First-principles data

Within PET-MAD-S 1.6 (machine-learned potential), AuCuSn2 (Imm2) is found to have a V/N of 20.9 A^3/atom.
Within PBEsol, CsGaRe₂O₆ (P4/mmm, tetragonal) is found to have a lattice parameter along the a axis of 5.918 Å and a lattice parameter c of 3.773 Å.
MgZnO2 (R-3m) (under -1.6% of biaxial strain in the (0001) plane ({111} on the underlying cubic axes)) was studied in HSE06, where its calculated maximum bandgap in the neighbourhood of the Fermi energy equals 4.254 eV and its calculated energy gap between occupied and unoccupied states equals 4.254 eV. Experimentally, MgZnO2 (alloy, P63mc) has a band gap of 4.5 eV (film).
Bi2AlGaO6 (R3) was studied in r2SCAN+rVV10, where its effective mass of electrons equals 0.45 m_e.
Tin on the indium site (SnIn) (next to 3 As and 1 P) in CuPt-ordered In₂PAs (1 in every 14 substituted) was studied in PBE (remark: doubtful), where its ΔE_sub equals 0.49 eV.
Within PBE, potassium on the calcium site (KCa) in cubic CaSnO₃ (1 in every 8 substituted) is found to have a ΔE_sub of 3.23 eV.
Within PBE, lead on the lithium site (PbLi) in Li₂ZnOSe (P4/mmm, tetragonal) (1 in every 16 substituted) is found to have a calculated energy gap between occupied and unoccupied states of 0.000 eV.
Within PBE, the (11-20) surface of GdAgS2 (R3m) (8.8 Å film) is found to have an E_surf of 0.42 J m-2.
Within LDA, bismuth on the tin site (BiSn) (site 2 of 2) in TiSn₂NbS₈ (P3m1, trigonal) (1 in every 6 substituted) is found to have a N(E) within ~0.4 eV of EF of 0.312 states/eV per atom.
Within PBEsol, platinum on the lithium site (PtLi) (2-fold site) in α-Li₃N (+1% (0001) epitaxial strain, dopant fraction 1/24) is found to have a lattice parameter along the a axis of 3.645 Å, a lattice parameter c of 3.848 Å, an average nearest-neighbor distance at the 2-coordinate dopant site of 1.974 Å and a volume change per atom of 0.082 %.
Within SevenNet-l3i5 (machine-learned potential), Pt₁₂PdAu₂ (C2/m, monoclinic) is found to have a bulk elastic modulus of 228 GPa.
Within r2SCAN, titanium on the chromium site (TiCr) in CrF₃ (R-3c, rhombohedral) (1 in every 8 substituted) is found to have a calculated maximum bandgap in the neighbourhood of the Fermi energy of 1.863 eV and a calculated energy gap between occupied and unoccupied states of 0.000 eV.
Within r2SCAN, Fe₄Ni (I4/m, tetragonal) is found to have a N(E) within ~0.2 eV of EF of 0.615 states/eV per atom, a spin polarization near EF of -59.99 % and a maximum atom-resolved spin moment of 2.744 Bohr magnetons.
Within revPBE, hcp Tc (remark: doubtful) is found to have an average vF of 5.068 10⁵ m/s.
The (001) surface of InTaS2Se2 (P21/c) (9.5 Å film) was studied in PBEsol, where its E_surf equals 0.13 J m-2.
Within Buckingham (force field), the (1 1 0) anatase TiO₂ surface (5.4 Å thick film) is found to have an E_surf of 2.16 J m-2. As measured, TiO2 (anatase, I41/amd) has a mean surface energy of 0.74 J/m² (anhydrous surface).
Within RPBE, the (1 0 0) YSc₂InN₄ surface (I-4m2, tetragonal) (9.3 Å thick film) (remark: doubtful: it includes the strain energy of another functional's geometry) is found to have an E_surf of 0.76 J m-2.
Magnesium on the zinc site (MgZn) in Cd₃ZnS₂Se₂ (P3m1, trigonal) (1 in every 4 substituted) was studied in PBE+D4, where its calculated maximum bandgap in the neighbourhood of the Fermi energy equals 0.773 eV and its calculated energy gap between occupied and unoccupied states equals 0.773 eV.
Within PBE, a neutral Al vacancy (site 2 of 2) in InAl3As4 (P-4m2) (32-atom cell) is found to have an average outward displacement of the defect's nearest neighbors of -0.064 Å and a maximum change in position of a host atom of 0.097 Å.
Within PET-MAD-S 1.6 (machine-learned potential), the (1 0 0) alpha-cristobalite SiO₂ surface (5.0 Å thick film) is found to have an E_surf of 0.80 J m-2. In the lab, SiO2 (amorphous) shows a mean surface energy of 0.26 J/m² (296 K, total surface energy (enthalpy), heat of solution).
Within PBE, CsRbSb₄S₈ (P1, triclinic) is found to have a formation energy per atom of -0.52 eV/atom.
Au3Cu3Sn2 (Amm2) was studied in PBEsol, where its N(E) within ~0.4 eV of EF equals 0.282 states/eV per atom.
KInGa₂ (Fm-3m, cubic) was studied in PBEsol, where its Voigt-Reuss-Hill Poisson ratio ν_VRH equals 0.355, its longitudinal sound speed in the polycrystalline material equals 2.997 km/s, its transverse acoustic velocity vT in polycrystalline form equals 1.421 km/s and its ΘD (elastic) equals 166.8 K.
Within PBEsol, LiScTeSe (R3m, rhombohedral) (remark: doubtful: the cell and its end members may not have kept one structure) is found to have an energy of mixing ΔE_mix (reference states: LiScTe₂ and LiScSe₂, both in space group R3m) of 10.99 meV per atom.